compound, symmetry, system, theory, remark, formation energy [eV atom⁻¹], observed
MnP-type platinum silicide, -, -, "HSE06, corrected for spin-orbit coupling", -, -0.76, formation enthalpy = -120 kJ/mol (298.15 K)
YAG (Y3Al5O12), Ia-3d, -, vdW-DF2, -, -3.66, "formation enthalpy = -7177 kJ/mol, or -3.719 eV/atom (298 K, calorimetry)"
A15 Mo₃Al, "Pm-3n, #223", -, AM05, -, -0.24, -
EuCdGeS₄, "Ama2, #40", -, DFT-PBEsol, -, -1.00, -
D023 ZrAl3, I4/mmm, on the r2SCAN structure, RPA, from hcp Zr, -0.52, "formation enthalpy = -0.5348 eV/atom (D023 tetragonal (tI16), 298 K, solution calorimetry in liquid Al)"
zinc arsenide, "P4₂/nmc, #137", -, vdW-DF3-opt2, -, -0.12, formation enthalpy = -136 kJ/mol
YNiAl, "P-62m, #189", -, PBE+D3, -, -0.61, -
boron carbide, "Cm, #8", -, vdW-DF2, -, -0.13, "B4C (R-3m): formation enthalpy = -17.1 kcal/mol, or -0.148 eV/atom (298 K)"
NiWO4, P2/c, -, vdW-DF3-opt2, -, -1.85, "formation enthalpy = -270.9 kcal/mol, or -1.958 eV/atom (298 K)"
scheelite-type calcium molybdate, "I4₁/a, #88", -, DFT-HSE06, -, -2.55, "formation enthalpy = -1546 kJ/mol (tetragonal, 298 K)"
RbBa₂P₅O₁₅, "Pc, #7", -, rVV10, -, -2.54, -
L10 iron platinum, -, -, RPBE, -, -0.26, "formation enthalpy = -45.9 kJ/mol, or -0.238 eV per atom (give or take 0.02)"
Ag2Nb(S2)(P2S6), Pnma, -, PBE0, -, -0.49, -
BaCu2GeS4, P3121, -, RPBE, -, -0.77, -
Ba2B10O17, P-1, -, vdW-DF-cx, -, -2.66, -
skutterudite rhodium triantimonide, -, -, DFT-HSE06, -, -0.57, "formation enthalpy = -135.2 kJ/mol (powder, high-temperature direct synthesis calorimetry)"
rock-salt NaF, Fm-3m, -, vdW-DF3-opt2, -, -2.86, "formation enthalpy = -136 kcal/mol, or -2.949 eV/atom (rock-salt)"
CrB-type scandium monosilicide, "Cmcm, #63", -, "MACE-MPA-0 (a learned potential that was trained on PBE), at its own relaxed structure and not DFT's", -, -0.83, -
beta-sodium disulfide, -, -, r2SCAN+rVV10, -, -1.01, "formation enthalpy = -398 kJ/mol (powder, 298.15 K, experimental value quoted from the National Bureau of Standards tables)"
RuIn3, P42/mnm, -, DFT (LDA), -, -0.16, -
pyrite-type zinc disulfide, -, -, DFT-r2SCAN, -, -0.51, -
CaF2-type cobalt disilicide, -, -, DFT-PBE, -, -0.47, formation enthalpy = -102.9 kJ/mol
LiSn₂As₂, "R-3m, #166", -, optB86b-vdW, -, -0.28, -
fluorite-type LuH2, Fm-3m, -, DFT (LDA), -, -0.85, "formation enthalpy = -208 kJ/mol, or -0.719 eV/atom"
chromium aluminum carbide MAX phase, -, -, SCAN, -, -0.13, -
LiSAF (LiSAF), -, -, r2SCAN0, -, -3.97, -
Mn₅Si₃O₁₂, "Ia-3d, #230", -, rVV10, -, -2.14, -
La2Ti2O7, P21, -, vdW-DF-cx, -, -3.50, -
A15 Nb₃Ir, -, -, LAK, -, -0.55, -
cadmium antimonide, "Pbca, #61", -, r2SCAN+D4, -, -0.09, "formation enthalpy = -14.4 kJ/mol, or -0.0746 eV/atom (298 K)"
Ca2CuO3, Immm, -, PBE0, -, -2.25, -
CrVO4-type indium vanadate, -, -, HSEsol, -, -2.17, -